{"formula": "ScGe₂SbS₅", "sg": "P3m1, trigonal", "xc": "rVV10", "lowest zone-center optical phonon frequency (negative if imaginary) [cm-1]": -41.70}
{"formula": "cubic ZrBaO₃", "sg": "Pm-3m, cubic", "case": "uniaxial strain ε = +1.2% along [111]", "xc": "GGA-PBEsol", "conduction-band effective mass [m₀]": 0.48}
{"formula": "SnBiInTe4", "case": "sheet", "xc": "GGA-PBE", "⟨dNN⟩ [Å]": 3.069, "thickness t measured between outermost atomic centres [Å]": 10.99, "a [Å]": 4.413, "mean distance d_avg of the 6 nearest atoms from the In site [Å]": 3.079}
{"formula": "ZnSe", "sg": "P6₃/mmc, hexagonal", "lab value": "ZnSe (F-43m): volume 22.55 Å³/atom (diffraction)", "xc": "PET-OMat-S+D3(BJ) (machine-learned potential)", "volume per atom [Å^3/atom]": 19}
{"formula": "Bi₂Te₂Se", "sg": "R3m, rhombohedral", "case": "under uniaxial strain of +1.6% in the [1-100] direction, other dimensions fixed", "xc": "GFN1-xTB (tight binding)", "ΔE vs. the undeformed cell [meV atom⁻¹]": 1.495, "uniaxial tensile stress (negative in compression) [GPa]": 1.006}
{"formula": "ZnMgO₂", "sg": "C2/m, monoclinic", "lab value": "ZnMgO2 (alloy, P63mc): band gap 4.5 eV (film)", "xc": "GGA-PBE", "calculated minimum direct band gap [eV]": 2.369}
{"formula": "GeBi2Te4", "case": "sheet, +2% uniaxial strain along a shortest lattice vector", "xc": "HSE", "ionisation energy [eV]": 5.5}
{"formula": "Mo₃Ti₃C₄Si₂", "sg": "P3m1, trigonal", "case": "(0001) in-plane biaxial strain of +1.6%", "xc": "GGA-PBEsol", "volume per atom [Å^3/atom]": 12}
{"formula": "Ag₆CSe", "sg": "P-6m2, hexagonal", "xc": "GGA-PBEsol", "volume per atom [Å^3/atom]": 17}
{"formula": "Pd₂CsO₃", "sg": "R-3m, rhombohedral", "xc": "RPBE", "remark": "doubtful: it includes the strain energy of another functional's geometry", "formation energy from the elements [eV per atom]": -0.8}
{"formula": "Cu₃InO₂", "sg": "R-3m, rhombohedral", "case": "(0001) in-plane biaxial strain of +1.6%", "xc": "PET-OMAD-S (machine-learned potential)", "ΔE vs. the undeformed cell [meV atom⁻¹]": 1.280, "mean in-plane stress (negative in compression) [GPa]": 0.800}
{"formula": "CuPt-ordered GaAlAs₂", "xc": "GFN1-xTB (tight binding)", "volume per atom [Å^3/atom]": 23}
{"formula": "WVHfC₂", "sg": "R3m, rhombohedral", "xc": "SCAN", "volume per atom [Å^3/atom]": 12}
{"formula": "Hf₂AgInO₆", "sg": "I-42m, tetragonal", "xc": "PW91", "remark": "doubtful: it includes the strain energy of another functional's geometry", "formation energy from the elements [eV per atom]": -2.3}
{"formula": "Zn₅CdMg₂Se₈", "sg": "R3m, rhombohedral", "case": "(0001) in-plane biaxial strain of -3%", "xc": "GGA-PBEsol", "volume per atom [Å^3/atom]": 24}
{"formula": "Zn2Sc2O5", "sg": "P63/mmc", "xc": "GGA-PBE", "conduction-band effective mass [m₀]": 0.33}